First-principles data

According to GGA-PBEsol, ordered InP₀.₂As₀.₈ in I4̄ (+2% (001) biaxial strain) has an average volume per atom of 28.1 Å³/atom.
According to MEAM (force field), 21R-silicon carbide ([11̄00] axis strained uniaxially by +1.5%) has an average volume per atom of 10.4 Å³/atom. In the lab, unstrained SiC (P3m1) shows a volume of 10.35 Å³/atom (diffraction).
At the EAM (force field) level, B2 cobalt aluminide in Pm3̄m (P = 5 GPa) shows an average volume per atom of 12.6 Å³/atom.
According to GGA-PBEsol, Ba₆SiGeO₁₀ in I4̄2m has an average volume per atom of 16.9 Å³/atom.
At the EAM (force field) level, hcp elemental silver (-0.75% (0001) biaxial strain) shows an average volume per atom of 17.0 Å³/atom. Measurements on unstrained Ag (P63/mmc) find a volume of 17.81 Å³/atom (diffraction).
At the GGA-PBE level, TiGa₃O₆ in R3 shows an average volume per atom of 10.4 Å³/atom.
According to PET-MAD-S 1.6 (machine-learned potential), Cd₃Zn₂S₃Se₂ in Cm ([001] axis strained uniaxially by +1.5%) has an average volume per atom of 24.2 Å³/atom.
At the r²SCAN level, AgH₂N in I4̄ (P = 2 GPa) shows an average volume per atom of 10.3 Å³/atom.
At the PET-MAD-S 1.6 (machine-learned potential) level, LuReNiAl in F-43m (+2.4% biaxial strain in the (001) plane) shows an average volume per atom of 16.0 Å³/atom.
At the MACE-MPA-0 (machine-learned potential) level, Fe₂Co₂N in P4/mmm (+1.6% (001) biaxial strain) shows an average volume per atom of 10.7 Å³/atom.
At the GGA-PBEsol level, BWO in Aea2 shows an average volume per atom of 13.7 Å³/atom. In the lab, Bi2WO6 (Pca21) shows a volume of 13.53 Å³/atom (296 K, diffraction).
At the r²SCAN level, LiPdGa₂ in Fm3̄m (P = 10 GPa) shows an average volume per atom of 13.1 Å³/atom. As measured, LiPdGa2 (Fm-3m) at ambient pressure has a volume of 13.87 Å³/atom (diffraction).
At the PBE+D3(BJ) level, ZrCSi₂Te₈ in P3m1 shows an average volume per atom of 53.9 Å³/atom.
At the Stillinger-Weber (force field) level, Cd₂Hg₂S₂TeSe in Pm ([001] axis strained uniaxially by +1.6%) shows an average volume per atom of 27.9 Å³/atom.
At the GGA-PBEsol level, diamond-cubic Ge in Fd-3m shows an average volume per atom of 22.9 Å³/atom. Experiment gives it a volume of 22.63 Å³/atom (diffraction).
According to LAK, TaNbRu2 in I4/mmm (at 10 GPa) has an average volume per atom of 15.9 Å³/atom.
According to SevenNet-l3i5 (machine-learned potential), CrCoTe₂ in P3̄m1 has an average volume per atom of 19.8 Å³/atom.
According to GGA-PBEsol, Fe₅Co₂Pt₂Ni in P4/mmm has an average volume per atom of 11.9 Å³/atom.
According to rev-vdW-DF2, GaAlAsSb in R3m has an average volume per atom of 27.0 Å³/atom.
At the MACE-MPA-0+D3(BJ) (machine-learned potential) level, Ba₃ZrTi₂O₉ in Amm2 shows an average volume per atom of 13.6 Å³/atom.
At the PBE+U level, Lu₄Mn₃O₁₂ in I4/mmm shows an average volume per atom of 11.5 Å³/atom.
According to SevenNet-0 (machine-learned potential), AlB₃N₄ in P4̄3m has an average volume per atom of 7.1 Å³/atom.
At the Stillinger-Weber (force field) level, HgS in P63mc shows an average volume per atom of 25.1 Å³/atom. In the lab, HgS (F-43m) shows a volume of 25.05 Å³/atom (diffraction).
According to r²SCAN, GeBiSbSe₄ in I4̄m2 has an average volume per atom of 27.1 Å³/atom.